Simulation summary

Task: estimate the PBEsol result for the (100) facet of tetragonal Ag₄Al₅ [I4/mmm] (t_film = 17.1 Å).
Answer: vacuum work function 4.24 eV

Q: What does optB86b-vdW give for monoclinic Cu₄SnGeTe₆ [Cm]?
A: The DOS near EF (about ±0.4 eV) is 0.240 states/eV per atom.

Experiment gives CdSe0.4Te0.6 (alloy) a band gap of 1.32 eV (minimum of gap versus composition).
Q: What does r2SCAN give for orthorhombic ordered CdSe₀.₄Te₀.₆ [Imm2]?
A: The calculated widest band gap in the vicinity of the Fermi level is 0.942 eV and the calculated HOMO-LUMO energy gap ΔEHL is 0.942 eV.

Measurements on VSe2 (P-3m1) find a work function of 5 eV (film, 1 layer, 300 K, synchrotron photoemission).
Task: estimate the LDA result for a 2D sheet of rhombohedral VSe₂ [R3m] (3-layer).
Answer: vacuum work function 5.78 eV

Task: estimate the PBEsol result for the neutral Se vacancy (VSe) (site 2 of 3) in rhombohedral Ca₄MgSe₅ [R3̄m] (40-atom cell, chemical potentials of the pure elements).
Answer: E_f 4.55 eV

Q: What does r2SCAN give for the (110) facet of tetragonal Fe₃Pd₅ [P4/mmm] (t_film = 7.6 Å)?
A: The DOS near EF (about ±0.2 eV) is 0.746 states/eV per atom, the electron spin polarization in an energy window around EF is -58.56 % and the maximum local spin moment is 3.410 Bohr magnetons.

Task: estimate the HSE06 result for orthorhombic Hf₂Zn₃ [Cmcm].
Answer: DOS near EF (about ±0.2 eV) 0.524 states/eV per atom

Q: What does OFR2 give for Co substituting for Pt in Fe2Pt [Fd-3m] (1 in 8)?
A: The DOS near EF (about ±0.4 eV) is 0.751 states/eV per atom, the electron spin polarization in an energy window around EF is -11.21 %, the total magnetization of the cell is 44.75 Bohr magnetons and the maximum local spin moment is 2.565 Bohr magnetons.

Q: What does r2SCAN give for the (11-20) surface of Pt7Ni2 [P-31m] (4.7 Å film)?
A: The vacuum work function is 5.61 eV.

Task: estimate the r2SCAN result for Ga substituting for Zn (GaZn) (next to 4 Al, 4 Hf and 4 Zn) in orthorhombic Hf₂Zn₃Al₃ [Pmmm] (1 of 12 replaced).
Answer: lattice parameter a 4.029 Å, lattice parameter b 4.029 Å, c lattice constant 8.005 Å, ⟨d⟩ from the doped site to its 12 NNs 2.857 Å and volumetric strain based on volume per atom 0.074 %

Task: estimate the r²SCAN+D3(BJ) result for trigonal MgCuAs [P3m1].
Answer: formation energy -0.37 eV/atom

Q: What does PBEsol give for V substituting for Nb in Nb3Au [Pm-3n] (1 in 24)?
A: The DOS near EF (about ±0.4 eV) is 1.165 states/eV per atom, the electron spin polarization in an energy window around EF is 0.78 %, the total magnetization of the cell is 1.117 Bohr magnetons and the maximum local spin moment is 0.524 Bohr magnetons.

Task: estimate the HSE06 result for the (110) facet of tetragonal Mg₂CuAl [P4mm] (t_film = 4.2 Å).
Answer: calculated electronic band gap 0.00 eV

Q: What does PET-MAD-S 1.6 (machine-learned potential) give for TiPd4 [I4/m]?
A: The formation energy is -0.53 eV/atom.

Task: estimate the r2SCAN result for the (110) facet of tetragonal rutile VO₂ (t_film = 9.6 Å).
Answer: average distance from each atom to its closest neighbor 1.847 Å, extent of the slab's atomic coordinates along the surface normal 8.874 Å and smallest interatomic separation 1.735 Å

Experimentally, undoped GaSe (P-6m2) has a band gap of 2.0 eV (300 K).
Q: What does CAM-B3LYP give for Cr substituting for Ga (site 1 of 2) in GaSe [P-6m2] (1 in 16)?
A: The calculated widest band gap in the vicinity of the Fermi level is 0.572 eV, the calculated HOMO-LUMO energy gap ΔEHL is 0.000 eV, the total magnetization of the cell is 3 Bohr magnetons and the maximum local spin moment is 3.461 Bohr magnetons.

Q: What does PBEsol give for the (100) facet of monoclinic Fe₅Co₄Ge [C2/m] (t_film = 11.5 Å)?
A: The E_surf is 3.07 J m-2.

Q: What does PBEsol give for tetragonal Ti₄CoSn [P4/mcc] (remark: without LO-TO splitting)?
A: The highest optical phonon frequency at Γ is 315 1/cm.

Q: What does r2SCAN give for the neutral P vacancy (VP) (site 1 of 4) in rhombohedral InAl₄P₄Sb [R3m] (cell size N_atoms = 40)?
A: The mean outward displacement of first-shell atoms from the defect site is -0.291 Å and the displacement d_max of the most displaced host atom is 0.373 Å.

Q: What does r2SCAN give for orthorhombic Lu₂Sc₂CS₃ [Cmmm]?
A: The crystallographic density Dx is 6.441 g/cm^3, the average distance from each atom to its closest neighbor is 2.501 Å, the lattice parameter a is 7.491 Å, the lattice parameter b is 10.37 Å, the c lattice constant is 3.639 Å and the average distance from Sc to its 6 nearest neighbors is 2.616 Å.

Task: estimate the HSE06 result for C substituting for N (CN) (next to 5 Ti and 1 Zr) in tetragonal ZrTi₂Nb₂N₅ [I4mm] (1 of 25 replaced) (remark: doubtful: it includes the strain energy of another functional's geometry).
Answer: energy of substitution 1.10 eV

Task: estimate the PBEsol result for tetragonal Hf₄MoGe₃ [I4/mcm].
Answer: bulk elastic modulus 161 GPa

Q: What does r2SCAN give for the neutral Cu vacancy (VCu) in tetragonal Mn₄CuAl₅ [P4/mmm] (40-atom cell, chemical potentials of the pure elements)?
A: The E_f is 0.67 eV.

Q: What does r2SCAN give for W substituting for Nb in Zr2Ti2NbN5 [R-3m] (1 in 4)?
A: The lattice parameter a is 3.118 Å, the c lattice constant is 38.33 Å, the ⟨d⟩ from the doped site to its 6 NNs is 2.211 Å and the volumetric strain based on volume per atom is -0.297 %.

Task: estimate the r2SCAN result for a substitutional Li atom (LiTi) (14-fold site) in hexagonal Ti [P6/mmm] (with 11.1% lithium).
Answer: lattice parameter a 4.542 Å, c lattice constant 2.811 Å, ⟨d⟩ from the doped site to its 14 NNs 2.991 Å and volumetric strain based on volume per atom -1.634 %

Q: What does PBEsol give for trigonal TiSi₃C₄ [P3m1]?
A: The bulk elastic modulus is 206 GPa.

Q: What does vdW-DF2 give for In substituting for Al (InAl) (site 2 of 2) in D022 TaAl₃ (1 of 27 replaced)?
A: The DOS near EF (about ±0.4 eV) is 0.191 states/eV per atom.

Q: What does HISS give for the (100) facet of tetragonal Ag₂InBS₄ [I4̄] (t_film = 8.3 Å)?
A: The calculated minimum vertical band gap is 2.997 eV.

Task: estimate the r2SCAN result for the neutral As vacancy (VAs) in rhombohedral BaCa₂As₂O₈ [R3̄] (cell size N_atoms = 26) (remark: doubtful: the cell, or its vacuum, may be too small for this result).
Answer: calculated widest band gap in the vicinity of the Fermi level 2.148 eV and calculated HOMO-LUMO energy gap ΔEHL 1.510 eV

Task: estimate the HSE06 result for a neutral Ru antisite on the Mn site (RuMn) (site 2 of 4) in trigonal NbMn₈Ru₃ [P3m1] (cell size N_atoms = 36).
Answer: DOS near EF (about ±0.4 eV) 0.732 states/eV per atom

Q: What does PBEsol give for orthorhombic AuHg₂InS₄ [Pmn2₁]?
A: The formation energy is -0.25 eV/atom.

Task: estimate the r2SCAN result for the (110) facet of tetragonal Sr₂MgAg [P4/mmm] (t_film = 8.3 Å).
Answer: E_surf 0.50 J m-2